Computed values

At the PET-MAD-S 1.6+D3(BJ) (machine-learned potential) level, cubic TiHfPb$_2$O$_6$ [Fm$\bar{3}$m] (-2.25% biaxial strain in (001), no Poisson relaxation) shows a strain energy E$_s$ of 19.28 meV/atom and an average in-plane normal stress (+ tensile, − compressive) of -11.27 GPa.

According to DFT-PBE, Ni2Al5 [I4/mmm] (+1.2% uniaxial strain along [110]) has an atomic volume of 14.1 Å3/atom.

According to PET-MAD-S 1.6 (machine-learned potential), orthorhombic Mg$_3$SeTe$_2$ [Imm2] (+3% uniaxial deformation along [100], cell otherwise fixed) has a strain energy E$_s$ of 5.107 meV/atom and a uniaxial stress σ (positive in tension) of 1.730 GPa.

According to SevenNet-0 (machine-learned potential), orthorhombic ordered Mg$_{0.25}$Zn$_{0.75}$O [Pmn2$_1$] has an atomic volume of 12.4 Å3/atom.

According to DFT-PBEsol, trigonal NiFe$_2$ [P$\bar{3}$m1] has an electronic density of states near the Fermi level (within about 0.2 eV) of 1.018 states/eV per atom, an average Fermi velocity of 2.883 10⁵ m/s, an electron spin polarization in an energy window around E$_F$ of -40.21 % and a maximum atom-resolved spin moment of 2.451 μB.

According to PET-MAD-S 1.6 (machine-learned potential), hexagonal AgCNS [P6$_3$mc] (remark: without LO-TO splitting) has a highest optical phonon frequency at Γ of 2070 1/cm. As measured, AgCNS (C2/c) has a highest zone-centre phonon of 2150 cm⁻¹ (powder, Raman).

At the DFT-PBEsol level, tetragonal Pb$_2$KCsCl$_6$ [P4/mmm] (keeping the CsKSn$_2$Cl$_6$ lattice) shows an average distance from each atom to its closest neighbor of 2.964 angstrom and an average of the 6 shortest interatomic distances from the Pb site of 2.748 angstrom.

According to DFT-PBE, trigonal MnCd$_3$As$_2$I$_2$ [P3m1] (under uniaxial strain of +2% in the [1$\bar{1}$00] direction) has a theoretical E$_g$ of 0.00 eV.

According to DFT-PBEsol, rutile NiF2 [P42/mnm] (-0.8% uniaxial strain along [110]) has a theoretical E$_g$ of 1.09 eV. As measured, unstrained NiF2 (P42/mnm) has a band gap of 9.0 eV.

At the rev-vdW-DF2 level, SnI4 [P-43m] shows an incompressibility of 6 GPa. In the lab, SnI4 (Pa-3) shows a bulk modulus of 7.9 GPa (298 K, isothermal).

According to DFT-PBEsol, rhombohedral ordered Ge$_{0.25}$Si$_{0.75}$ [R3m] (+2.4% (0001) biaxial strain) has a lattice parameter along the a axis of 3.981 angstrom, a c lattice constant of 18.85 angstrom, a D$_{calc}$ of 3.021 g/cm3, an average distance from each atom to its closest neighbor of 2.383 angstrom, a shortest bond length from Si to its first coordination sphere of 2.354 angstrom and a longest Si–X distance (X = first-shell neighbor) of 2.429 angstrom.

According to MACE-MPA-0 (machine-learned potential), monoclinic Sn$_2$Cu$_3$Ni$_3$ [Pm] has a formation enthalpy of -0.10 eV/atom.

At the DFT-HSE06 level, a sheet of PbSe (uniaxially strained in-plane by +1%, normal to a shortest lattice vector) shows an ionisation energy of 4.66 eV.

At the DFT-PBEsol level, β-MnO$_2$ shows a lattice parameter along the a axis of 4.371 angstrom, a c lattice constant of 2.829 angstrom, a D$_{calc}$ of 5.343 g/cm3, an average distance from each atom to its closest neighbor of 1.865 angstrom, a shortest bond length from O to its first coordination sphere of 1.865 angstrom and a longest O–X distance (X = first-shell neighbor) of 1.875 angstrom. Experiment gives it a = 4.4 Å (pyrolusite (β, rutile type), approximate, rounded value) and a density of 5 g/cm³ (pyrolusite, specific gravity).

At the PBE+D3(BJ) level, AgBiSCl2 [Cmcm] shows a formation enthalpy of -0.73 eV/atom.

At the PET-OMat-S (machine-learned potential) level, rhombohedral ordered Sn$_{0.375}$Si$_{0.625}$ [R3m] (-2% (0001) biaxial strain) shows a strain energy E$_s$ of 9.327 meV/atom and an average in-plane normal stress (+ tensile, − compressive) of -2.954 GPa.

At the DFT-PBE level, LuTaO4 [P-4m2] (at 10 GPa) shows a lattice parameter along the a axis of 3.530 angstrom, a c lattice constant of 5.255 angstrom, a D$_{calc}$ of 10.64 g/cm3, an average distance from each atom to its closest neighbor of 2.078 angstrom, a shortest bond length from Lu to its first coordination sphere of 2.141 angstrom and a longest Lu–X distance (X = first-shell neighbor) of 2.141 angstrom. In experiments on LuTaO4 (phase not stated) at ambient pressure, the density is 9.75 g/cm³.

According to DFT-PBE, orthorhombic RuTiO$_4$ [Cmmm] (-3% (100) biaxial strain) has an atomic volume of 10.3 Å3/atom.

According to DFT-PBE, defect chalcopyrite ZnGa2Se4 [I-4] (+3% biaxial strain in the (001) plane, other dimensions held) (remark: doubtful) has a ⟨ε$_∞$⟩ of 7.565 and a directionally averaged long-wavelength refractive index of 2.750.

According to DFT-PBEsol, trigonal Sn$_2$TiSiO$_8$ [P3m1] (P = 4 GPa) has a lattice parameter along the a axis of 5.794 angstrom, a c lattice constant of 9.665 angstrom, a D$_{calc}$ of 2.609 g/cm3, an average distance from each atom to its closest neighbor of 1.717 angstrom, a shortest bond length from Ti to its first coordination sphere of 1.755 angstrom and a longest Ti–X distance (X = first-shell neighbor) of 1.782 angstrom.

According to HSE06@PBE, hexagonal AuCs$_3$Se [P6$_3$/mmc] (keeping the Cs$_3$AuS lattice) has a theoretical smallest valence-to-conduction band gap at the same k-point of 2.397 eV.

At the vdW-DF-cx level, tetragonal Al$_2$CoRu [P4/mmm] (keeping the RuRhAl$_2$ lattice) shows an electronic density of states near the Fermi level (within about 0.2 eV) of 0.650 states/eV per atom, an average Fermi velocity of 3.792 10⁵ m/s and a maximum atom-resolved spin moment of 0.000 μB.

At the rev-vdW-DF2 level, HfSSe [P3m1] (-0.75% uniaxial strain along [1-100]) shows a strain energy E$_s$ of 0.534 meV/atom and a uniaxial stress σ (positive in tension) of -0.991 GPa.

At the DFT-PBE level, tetragonal SnAlPr [I4$_1$md] (-1.5% (001) biaxial strain) shows an atomic volume of 26.0 Å3/atom.

At the PET-MAD-S 1.6 (machine-learned potential) level, monoclinic GaTlMg$_{10}$ [C2] shows a Hill-averaged shear modulus G$_H$ of 17.30 GPa, an E$_{VRH}$ of 44.97 GPa, a Voigt-Reuss-Hill Poisson ratio ν$_{VRH}$ of 0.300, a polycrystalline longitudinal sound velocity of 4.321 km/s, a v$_t$ (polycrystal) of 2.311 km/s and a Debye temperature Θ$_D$ from the average sound velocity of 273.9 K.

According to DFT-PBEsol, tetragonal Nb$_2$PbBaO$_6$ [P4mm] (-1% (001) biaxial strain) has an electronic density of states near the Fermi level (within about 0.2 eV) of 0.286 states/eV per atom and an average in-plane normal stress (+ tensile, − compressive) of -3.468 GPa.

At the MACE-MPA-0 (machine-learned potential) level, tetragonal Zn$_3$SSe$_2$ [I$\bar{4}$m2] (under uniaxial strain of -2% in the [001] direction) shows a lowest optical phonon frequency at Γ (imaginary shown as negative) of 65.31 1/cm.

According to PET-OMat-S+D3(BJ) (machine-learned potential), hexagonal WS$_2$ [P6$_3$/mmc] (+1% (0001) biaxial strain) has an atomic volume of 17.9 Å3/atom. Experimentally, unstrained WS2 (P63/mmc) has a volume of 17.68 Å³/atom (diffraction).

According to rev-vdW-DF2, trigonal ReSnS$_2$Se$_2$ [P3m1] has a magnetic moment per atom of 0.15 μB/atom.

At the DFT-PBEsol level, 4H-SiC (initially P63mc) shows an elastic modulus C$_{33}$ of 545.7 GPa and an elastic modulus C$_{44}$ of 157.0 GPa. In experiments on it, the C33 is 565 GPa (hexagonal (4H, 6H), single crystal, one value given for both 4H and 6H) and the C44 is 163 GPa (4H, 300 K).

According to DFT-PBEsol, cubic Co$_2$NiSi [Fm$\bar{3}$m] (remark: doubtful: the cell is unstable against strain in DFT) has an elastic modulus C$_{11}$ of 210.3 GPa, an elastic modulus C$_{12}$ of 238.6 GPa and an elastic modulus C$_{44}$ of 146.4 GPa.

At the DFT (LDA) level, orthorhombic Si$_5$C$_3$Ge$_2$ [Imm2] shows a formation enthalpy of 0.13 eV/atom.